First-principles data

Crystal, Space group, Case, Functional, Remark, Result, measured
TiGe, P4/mmm, -, r2SCAN, -, heat of formation 0.08 eV/atom, -
Ti2Ru3Bi2, "R3m, rhombohedral", -, PET-MAD-S 1.6 (machine-learned potential), -, min. optical phonon freq. at Γ (imag. as negative) 87.06 cm⁻¹, -
InGa3AlSb5, "R3m, rhombohedral", +2% biaxial strain in the (0001) plane, r2SCAN+SOC, -, average volume per atom 31.2 Å^3/atom, -
Sn2F3I, "Cmcm, orthorhombic", -, r2SCAN, -, min. optical phonon freq. at Γ (imag. as negative) -39.50 cm⁻¹; mean electronic dielectric constant ε∞ 4.570; orientationally averaged refractive index in the long-wavelength limit 2.138, -
Sr2SeS2, "C2/m, monoclinic", -, PBEsol, doubtful, mean electronic dielectric constant ε∞ 6.501; orientationally averaged refractive index in the long-wavelength limit 2.550, -
GaAl3As3Sb, "P3m1, trigonal", -, HSE06, -, computed bandgap 0.89 eV, -
VNiC, P-62m, -, PBEsol, -, average DOS within approximately ±0.2 eV of the Fermi level 0.859 states/eV per atom; spin polarization near EF 4.65 %; Hill shear modulus 142.0 GPa; Young's modulus E in the Hill approximation 370.5 GPa; C11 505.5 GPa; C12 230.4 GPa, -
NaLi5O6, "Cm, monoclinic", -, PBEsol+D3, -, mh* (harmonic average over directions) 2.761 m₀; mixing enthalpy with respect to C2/m LiO and C2/m NaO 13.16 meV/atom, -
Na2CoO2, "R-3m, rhombohedral", -, r2SCAN, -, heat of formation -1.14 eV/atom, -
IrB, "P63/mmc, hexagonal", -, PBEsol+SOC, -, average DOS within approximately ±0.2 eV of the Fermi level 0.144 states/eV per atom, -
Rb2TeBr4, "I4/mmm, tetragonal", -, HSE06, -, heat of formation -1.29 eV/atom, -
Ti3NiPd2Ge3, "Amm2, orthorhombic", +3% uniaxial strain along [100], HSE06, -, average volume per atom 15.0 Å^3/atom, -
solid hydrogen peroxide (HO), -, at 6 GPa, r2SCAN+D3(BJ), without LO-TO splitting, highest-frequency Γ mode without LO–TO splitting 3256 cm⁻¹, -
Cd3Zn2STe4, "Cm, monoclinic", "-3.6% biaxial strain in the (010) plane, other dimensions held", Stillinger-Weber (force field), without LO-TO splitting, highest-frequency Γ mode without LO–TO splitting 424 cm⁻¹, -
Ni2PdS4, Cmmm, -, r2SCAN, without LO-TO splitting, highest-frequency Γ mode without LO–TO splitting 332 cm⁻¹, -
ReFePt, "P3m1, trigonal", -, HSE06, not the ground state; doubtful, heat of formation 0.00 eV/atom, -
Fr2HfF6, "P-3m1, trigonal", -, HSE06+BSE, -, Eb^exc of the direct-exciton ground state 2.447 eV; lowest dipole-allowed exciton energy 6.896 eV; refractive index n at 589 nm with electron-hole interaction 1.632, -
PbO2, Fm-3m, -, SevenNet-l3i5 (machine-learned potential), -, heat of formation -0.73 eV/atom, "PbO2 (β, tetragonal, P42/mnm): formation enthalpy = -276.6 kJ/mol (298 K)"
Mg2Cd2S3Se, "Cm, monoclinic", -, PET-OMAD-S (machine-learned potential), -, average volume per atom 24.5 Å^3/atom, -
hexagonal FeGe, P6/mmm, -, MACE-MPA-0 (machine-learned potential), without LO-TO splitting, highest-frequency Γ mode without LO–TO splitting 324 cm⁻¹, "FeGe (cubic B20, P213): highest zone-centre phonon = 290 cm⁻¹ (single crystal, far-infrared reflectivity)"
Ba2AgAuSb2, "Pc, monoclinic", -0.5% uniaxial strain along [100], HISS, -, average volume per atom 31.5 Å^3/atom, -
In2Te, "C2/m, monoclinic", -, vdW-DF3-opt1, -, computed bandgap 0.00 eV, -
Ta2TiN3, "P63/mmc, hexagonal", -, HSE06, -, average volume per atom 10.3 Å^3/atom, -
SrZrPt2Zn2, "P-3m1, trigonal", -, HSE06, -, average volume per atom 21.0 Å^3/atom, -